DFT (PBEsol) predicts that the (010) surface of InGeTe3 [P21/m] (10.6 Å film) has a mean distance to the nearest neighbour of 2.761 Å, a distance between the film's outermost nuclei of 9.064 Å and a shortest distance between two atoms of 2.683 Å.

HSE06 hybrid DFT gives Te incorporated on the S sublattice in Be2 S1 Se1 [P-4m2] (1 in every 16 substituted) a lattice constant a of 3.553 Å, a lattice constant c of 5.023 Å, a mean distance from the doped site to its 4 nearest neighbours of 2.358 Å and a change in volume per atom of 1.494 %.

DFT (PBEsol) predicts that the (10-11) facet of Ge2 La1 Mn6 Sn4 [P6/mmm] (d_slab = 8.1 Å) has a density of states within about 0.2 eV of the Fermi level of 0.636 states/eV per atom, a spin polarisation near the Fermi level of -6.79 % and a largest spin moment on one atom of 3.157 μB.

r2SCAN+D3(BJ) gives a neutral O interstitial in Hf3V2Se9Te [P3m1] (45-atom cell, from the pure elements) (remark: doubtful: it includes the strain energy of another functional's geometry) a formation energy of -0.73 eV.

HSE06 hybrid DFT predicts that a neutral H interstitial in Au1 Bi1 Pd14 [P4/mmm] (32 atoms/cell) has a density of states within about 0.4 eV of the Fermi level of 0.880 states/eV per atom.

HSE06 hybrid DFT predicts that La2FeSnO6 [R-3] (remark: not the ground state) has a calculated gap between filled and empty levels of 2.993 eV and a largest spin moment on one atom of 3.602 μB.

r2SCAN meta-GGA predicts that Ce1 Ir1 Sb1 [Pnma] has a lattice constant a of 7.291 Å, a lattice constant b of 4.572 Å, a lattice constant c of 7.913 Å, a density of 11.43 g/cm³, a mean distance to the nearest neighbour of 2.760 Å and a shortest distance between two atoms of 2.679 Å. When it is measured, a = 7.351, b = 4.574, c = 7.935 Å (orthorhombic epsilon-TiNiSi type, powder, on the paper's own axes).

SG4 gives the (010) facet of Ca3 Cu4 Si2 [C2/m] (d_slab = 4.0 Å) a density of states within about 0.2 eV of the Fermi level of 0.565 states/eV per atom.